PtRu [P4/nmm], neutral antisite ruthenium on the platinum sublattice, 36-atom cell
functional: HSE12
density of states within about 0.4 eV of the Fermi energy: 0.642 states/eV per atom

NiPt [C2/m]
functional: r²SCAN+rVV10
density of states within about 0.4 eV of the Fermi energy: 1.055 states/eV per atom
spin polarization near EF: -56.20 %
highest spin magnetic moment among all atomic sites: 0.941 μB
experiment: Ni0.5Pt0.5 (alloy, Fm-3m): ordered moment 0.28 μB (for Ni, magnetic diffuse neutron scattering)

Ag5Pt7 [P2/m], palladium dopant on a silver site (next to 5 Ag and 7 Pt), 1 in 10
functional: hybrid DFT (HSE06)
density of states within about 0.4 eV of the Fermi energy: 0.592 states/eV per atom

La2Pd3AuSb4 [P-4m2], neutral Au-on-La antisite, 30-atom cell
functional: DFT (PBEsol)
density of states within about 0.4 eV of the Fermi energy: 0.382 states/eV per atom

Pd2Ag5 [C2/m], neutral Ag vacancy (site 3 of 3), 28-atom cell
functional: MS1
density of states within about 0.4 eV of the Fermi energy: 0.290 states/eV per atom

Ta2NbN3 [P-6]
functional: rSCAN
density of states within about 0.4 eV of the Fermi energy: 0.112 states/eV per atom

AuFeSc2 [P4/mmm], neutral iron vacancy, 32-atom cell
functional: hybrid DFT (HSE06)
density of states within about 0.4 eV of the Fermi energy: 0.369 states/eV per atom

Fe3Mg2P [R-3m]
functional: DFT (PBEsol)
remark: not the ground state
density of states within about 0.4 eV of the Fermi energy: 0.775 states/eV per atom
spin polarization near EF: -34.56 %
highest spin magnetic moment among all atomic sites: 1.634 μB

HfMoAs [P31m], Sn substituting for As (9-fold site), 1 in 9
functional: DFT (PBEsol)
density of states within about 0.4 eV of the Fermi energy: 0.525 states/eV per atom

Ca2Cu9Y [C2/m], neutral calcium vacancy, 36-atom cell
functional: DFT (PBEsol)
density of states within about 0.4 eV of the Fermi energy: 0.455 states/eV per atom

Al4AsGa4N7 [Cm]
functional: optB88-vdW
density of states within about 0.4 eV of the Fermi energy: 0.037 states/eV per atom

MgAu14Al [P4/mmm], In substituting for Au (site 4 of 5), 1 in 28
functional: DFT (PBEsol)
remark: doubtful: the k-mesh, or the interpolation on it, may be too coarse
density of states within about 0.4 eV of the Fermi energy: 0.310 states/eV per atom

Rh2Al5 [P63/mmc]
functional: BLYP
density of states within about 0.4 eV of the Fermi energy: 0.174 states/eV per atom

6R-tantalum diselenide, antimony dopant on a selenium site (site 2 of 4), 1 in 16
functional: DFT-LDA
density of states within about 0.4 eV of the Fermi energy: 0.588 states/eV per atom

Cd5S3Se2 [Immm]
functional: DFT (PBEsol)
density of states within about 0.4 eV of the Fermi energy: 0.252 states/eV per atom

CrN6NbW4 [P-6m2], neutral antisite chromium on the tungsten sublattice (site 2 of 2), 48-atom cell
functional: DFT (PBEsol)
remark: not the ground state; doubtful
density of states within about 0.4 eV of the Fermi energy: 0.536 states/eV per atom
spin polarization near EF: 10.66 %
net spin magnetisation per cell: 3.953 μB
highest spin magnetic moment among all atomic sites: 1.717 μB

CoNb [Pnma]
functional: DFT (PBEsol)
density of states within about 0.4 eV of the Fermi energy: 0.822 states/eV per atom

Pt2AuSn4 [R-3m], Ga substituting for Sn (6-fold site), 1 in 16
functional: hybrid DFT (HSE06)
density of states within about 0.4 eV of the Fermi energy: 0.288 states/eV per atom

In5Se6 [C2/m], Cl substituting for Se (site 2 of 2), 16.7% Cl
functional: hybrid DFT (HSE06)
density of states within about 0.4 eV of the Fermi energy: 0.005 states/eV per atom

MoPt3 [P6_3/mmc]
functional: DFT-LDA
density of states within about 0.4 eV of the Fermi energy: 0.832 states/eV per atom

Sc5S6 [C2/m], In substituting for Sc (site 3 of 3), 1 in 15
functional: GAM
density of states within about 0.4 eV of the Fermi energy: 0.458 states/eV per atom

Ag12AlMg3 [P4/mmm], neutral magnesium vacancy (site 2 of 2), 32-atom cell
functional: hybrid DFT (HSE06)
density of states within about 0.4 eV of the Fermi energy: 0.250 states/eV per atom

GeSr4Zn3 [Pmm2]
functional: r²SCAN+D3(BJ)-ATM
density of states within about 0.4 eV of the Fermi energy: 0.692 states/eV per atom

CoGeMn2 [F-43m]
functional: r²SCAN-L
density of states within about 0.4 eV of the Fermi energy: 1.031 states/eV per atom
spin polarization near EF: -44.60 %
highest spin magnetic moment among all atomic sites: 3.252 μB

C2La3N3Rh2 [I4/mmm], neutral lanthanum vacancy (13-fold site), 50-atom cell
functional: hybrid DFT (HSE06)
density of states within about 0.4 eV of the Fermi energy: 0.198 states/eV per atom

LaTa2N4 [Cmcm]
functional: DFT (r2SCAN)
density of states within about 0.4 eV of the Fermi energy: 0.164 states/eV per atom

La6Sn2NO [Fm-3m], P substituting for N, 1 in 4
functional: DFT (PBEsol)
density of states within about 0.4 eV of the Fermi energy: 0.778 states/eV per atom

Al2TiW5 [P-4m2]
functional: hybrid DFT (HSE06)
density of states within about 0.4 eV of the Fermi energy: 0.378 states/eV per atom

Co2AlGe [Fm-3m], neutral Al-on-Co antisite, 32-atom cell
functional: DFT (PBEsol)
density of states within about 0.4 eV of the Fermi energy: 0.502 states/eV per atom
spin polarization near EF: -1.79 %
highest spin magnetic moment among all atomic sites: 0.674 μB

rhodium
functional: hybrid DFT (HSE06)
density of states within about 0.4 eV of the Fermi energy: 0.909 states/eV per atom

TiPdCuIn [F-43m]
functional: r²SCAN+SOC
density of states within about 0.4 eV of the Fermi energy: 0.494 states/eV per atom

AlRh4TiZn2 [P4/mmm], hafnium dopant on a titanium site, 1 in 4
functional: optB88-vdW
density of states within about 0.4 eV of the Fermi energy: 0.261 states/eV per atom